{"formula": "TiCrN₂", "sg": "P6̄m2, no. 187", "xc": "SevenNet-l3i5 (machine-learned potential)", "volume per atom [A^3/atom]": 10.7}
{"formula": "TiMoTe₂Se₂", "sg": "P6̄m2, no. 187", "xc": "PBE+D3(BJ)", "D(E) averaged from about 0.2 eV below to about 0.2 eV above E_F [states/eV per atom]": 0.504}
{"formula": "CuBr", "sg": "Pa3̄, no. 205", "case": "at 6 GPa", "xc": "DFT (PBE)", "lowest ω_opt(Γ) (< 0 if imaginary) [cm⁻¹]": 35.41}
{"formula": "CdI2-type MgI2", "sg": "P-3m1", "case": "-1% biaxial strain in the (0001) plane", "xc": "CHGNet 0.3.0+D3(BJ) (machine-learned potential)", "strain-induced change in total energy [meV per atom]": 0.661, "mean in-plane stress (negative in compression) [GPa]": -0.337}
{"formula": "MgMn₄S₆", "sg": "R3̄, no. 148", "case": "-3.6% biaxial strain in the (0001) plane", "xc": "r2SCAN meta-GGA", "total magnetic moment per atom [Bohr magnetons per atom]": 0.03}
{"formula": "ordered PbZr₀.₅Hf₀.₅O₃", "sg": "Amm2, no. 38", "xc": "DFT (PBEsol)", "volume per atom [A^3/atom]": 14.2}
{"formula": "hexagonal WSi₂", "case": "+1.5% biaxial strain in the (10-10) plane", "observed": "unstrained WSi2 (I4/mmm): volume 13.48 Å³/atom (diffraction)", "xc": "PET-OMAD-S (machine-learned potential)", "volume per atom [A^3/atom]": 13.6}
{"formula": "ZrVC₂", "sg": "R3̄m, no. 166", "xc": "PET-OMat-S (machine-learned potential)", "volume per atom [A^3/atom]": 10.9}
{"formula": "ZrTi3O8", "sg": "C222", "xc": "HSE06 hybrid DFT", "computed minimum direct band gap [eV]": 3.680}
{"formula": "MgCdZnO₃", "sg": "Imm2, no. 44", "xc": "revPBE", "computed minimum direct band gap [eV]": 0.864}
{"formula": "CaCdPb", "sg": "P-62m", "xc": "DFT (PBEsol)", "D(E) averaged from about 0.2 eV below to about 0.2 eV above E_F [states/eV per atom]": 0.205}
{"formula": "HfZrTi2N4", "sg": "Pmmm", "case": "+1.6% biaxial strain in the (010) plane", "xc": "DFT (PBE)", "longest center-to-vertex distance in the N coordination polyhedron [angstrom]": 2.288, "perpendicular strain ε_⊥ along the (010) normal [%]": -0.592}
{"formula": "TaRhCo₂", "sg": "P4/mmm, no. 123", "xc": "DFT (PBEsol)", "volume per atom [A^3/atom]": 12.6}
{"formula": "MoVSe₄", "sg": "P6̄m2, no. 187", "xc": "PET-OMat-S (machine-learned potential)", "remark": "doubtful: it includes the strain energy of another functional's geometry", "formation energy [eV atom⁻¹]": -0.69}
{"formula": "orthorhombic Ca2Si", "sg": "Pnma", "observed": "band gap 0.9 eV (298 K)", "xc": "HSE06@PBE", "computed energy band gap [eV]": 0.67}
{"formula": "ordered Hg₀.₅Cd₀.₅Se₀.₅Te₀.₅", "sg": "P4/mmm, no. 123", "xc": "DFT-LDA", "volume per atom [A^3/atom]": 24.5}
{"formula": "ZrSi₃C₂Ge₂", "sg": "Cm, no. 8", "xc": "DFT (PBEsol)", "volume per atom [A^3/atom]": 14.7}
{"formula": "TiSnTaSe₆", "case": "two-dimensional crystal, on the lattice of TiSnTaS6", "xc": "r2SCAN meta-GGA", "mean nearest-neighbour distance [angstrom]": 2.564, "thickness between the outermost atoms [angstrom]": 3.160, "average Se-site bond length (3 nearest neighbors) [angstrom]": 2.609}
{"formula": "In₂O₃", "sg": "P3₁21, no. 152", "case": "-0.5% biaxial strain in the (11-20) plane", "observed": "unstrained In2O3 (bcc, Ia-3): density 7.18 g/cm³", "xc": "r2SCAN meta-GGA", "cell parameter a [angstrom]": 5.351, "lattice constant c [angstrom]": 7.353, "ρ [g cm⁻³]": 7.549, "mean nearest-neighbour distance [angstrom]": 2.137, "shortest O–neighbor distance in the first coordination shell [angstrom]": 2.118, "longest center-to-vertex distance in the O coordination polyhedron [angstrom]": 2.239}
{"formula": "SnC", "sg": "P63mc", "case": "+3% uniaxial strain along [1-100]", "xc": "HSE03", "computed energy band gap [eV]": 1.38}
{"formula": "SrCoOS", "sg": "Pmmm, no. 47", "xc": "DFT (PBE)", "formation energy [eV atom⁻¹]": -1.19}
{"formula": "ThRh₂", "sg": "P6₃/mmc, no. 194", "observed": "a = 4.629, c = 5.849 Å (diffraction)", "xc": "r2SCAN meta-GGA", "cell parameter a [angstrom]": 4.704, "lattice constant c [angstrom]": 5.927, "ρ [g cm⁻³]": 12.80, "mean nearest-neighbour distance [angstrom]": 2.798, "shortest Rh–neighbor distance in the first coordination shell [angstrom]": 2.716, "longest center-to-vertex distance in the Rh coordination polyhedron [angstrom]": 3.094}
{"formula": "DyV₄Al₈", "sg": "I4/mmm, no. 139", "xc": "DFT (PBE)", "cell parameter a [angstrom]": 9.092, "lattice constant c [angstrom]": 5.228}
{"formula": "ordered AgIn₀.₅Ga₀.₅O₂", "sg": "C2/m, no. 12", "xc": "MACE-MPA-0 (machine-learned potential)", "lowest ω_opt(Γ) (< 0 if imaginary) [cm⁻¹]": 69.47}